First-principles data

* full-Heusler Pd$_2$LiGe: PET-OMAD-S (machine-learned potential) volume 13.4 Å³ per atom
* calcite CaCO3 (R-3c): MACE-MPA-0 (machine-learned potential) volume 12.6 Å³ per atom; vs measured: volume 12.27 Å³/atom (diffraction)